First-principles data

## Ru2YLaSi2 in P4mm, point defect Ti_Y, on 1 of 4 sublattice sites
HSE06 results
average DOS within approximately ±0.4 eV of the Fermi level: 0.432 states/eV per atom

## NiFeZr4 in I422, point defect Co_Fe, on 1 of 4 sublattice sites
HISS results
average DOS within approximately ±0.4 eV of the Fermi level: 0.608 states/eV per atom

## ScCaAsO in Pmma
PBEsol results
average DOS within approximately ±0.4 eV of the Fermi level: 0.031 states/eV per atom

## L10 CoPt in P4/mmm
HSE06 results
average DOS within approximately ±0.4 eV of the Fermi level: 0.368 states/eV per atom
spin polarization near EF: -39.05 %
maximum spin magnetic moment on a single atom: 2.454 Bohr magnetons
expt.: ordered moment = 1.7 μB (for Co, on a powder)

## Pd5ScSi in P4/mmm, point defect V_Sc^0, 28-atom supercell
r2SCAN results
average DOS within approximately ±0.4 eV of the Fermi level: 0.351 states/eV per atom

## Al2Ga3N4P in Cm
r2SCAN results
average DOS within approximately ±0.4 eV of the Fermi level: 0.063 states/eV per atom

## Sn2CuPt9 in P4/mmm, point defect V_Sn^0, 24-atom supercell
PBEsol results
average DOS within approximately ±0.4 eV of the Fermi level: 0.857 states/eV per atom

## Ge4SiC in I-4m2, Sb substituting for Ge (next to 2 C and 2 Ge), 1 in 20
PBEsol results
average DOS within approximately ±0.4 eV of the Fermi level: 0.170 states/eV per atom